Computed values

SrCaMgP₂ [Cmc2₁]
functional: HSE06
theoretical VBM–CBM gap: 1.82 eV

Mg4HgS5 [R3m]
functional: HSE06
theoretical VBM–CBM gap: 2.32 eV

MgZnS₂ [Pna2₁]
functional: HSE06
average volume per atom: 21.3 Å³ per atom

Sc16MnAl47 [I4/mmm]
functional: r²SCAN
bulk modulus B: 93 GPa

ZnIn₂SnO₆ [Ibca]
functional: r2SCAN+rVV10
heat of formation: -1.85 eV per atom

Y4C7 [P21/c], interstitial N
functional: r²SCAN
excess volume of the cell with one added N atom over the pristine cell: 5.4 Å3
change in the cell's net magnetic moment due to a single nitrogen interstitial: 0.00 μB

Sillén-type BaBiO₂Br [Cmcm]
functional: r2SCAN+rVV10
average volume per atom: 22.7 Å³ per atom

YCrB₄ [Pbam]
functional: GGA-PBEsol
theoretical VBM–CBM gap: 0.07 eV
measured: band gap = 0.2 eV (orthorhombic YCrB4 type, 300 K, X-ray absorption and emission spectroscopy)

Ba3SiO5 [I4/mcm], (100) surface
functional: r²SCAN
specific surface energy: 0.78 J m⁻²

VCoGe [Pnma]
functional: r²SCAN
average volume per atom: 13.0 Å³ per atom

V2Pd3 [I4/mmm]
functional: r²SCAN
theoretical density: 9.60 g/cm^3
formation energy ΔEcp relative to the most competing phases: 35 meV atom⁻¹
cohesive energy of the solid: 4.58 eV per atom
density of states at the Fermi energy: 1.05 per eV per atom

Ba3Ta2S7 [I4/mmm]
functional: r²SCAN
elastic shear modulus: 39 GPa
Young's modulus (Y): 101 GPa

Ti₅Bi₄ [I4/m]
functional: r²SCAN
average volume per atom: 24.0 Å³ per atom

γ-boron, Ag on a lattice site
functional: r2SCAN, against HSE06's band edges
donor level below the CBM: 0.43 eV
acceptor ionization energy ΔEA from the valence band edge: 1.92 eV
energy separation between the deepest defect level and the nearest band edge: 0.98 eV

NiPtSi₂ [Pmc2₁]
functional: r²SCAN
elastic shear modulus: 93 GPa
Young's modulus (Y): 239 GPa

Cu₂ZnSiSeS₃ [Cm]
functional: r²SCAN
theoretical density: 4.41 g/cm^3
formation energy ΔEcp relative to the most competing phases: 10 meV atom⁻¹
cohesive energy of the solid: 3.78 eV per atom

CaMg7V8O16 [P-1]
functional: HSE06
theoretical density: 4.61 g/cm^3
formation energy ΔEcp relative to the most competing phases: 18 meV atom⁻¹

Ga3AsTe3 [Cm], (20-1) surface
functional: r2SCAN+rVV10
specific surface energy: 0.54 J m⁻²

LiSnTe₂ [R3̄m]
functional: r²SCAN
bulk modulus B: 35 GPa

FeAl2O4 [Fd-3m], neutral O vacancy
functional: r²SCAN
vacancy-induced change in total magnetic moment: 0.00 μB

Cd2Ge2As3P [C2]
functional: r2SCAN+rVV10
heat of formation: -0.14 eV per atom

antifluorite dipotassium oxide
functional: r²SCAN
bulk modulus B: 33 GPa

LaIrCu [Imma]
functional: r²SCAN
average volume per atom: 18.3 Å³ per atom

YAgSn [P6₃mc]
functional: r²SCAN
heat of formation: -0.67 eV per atom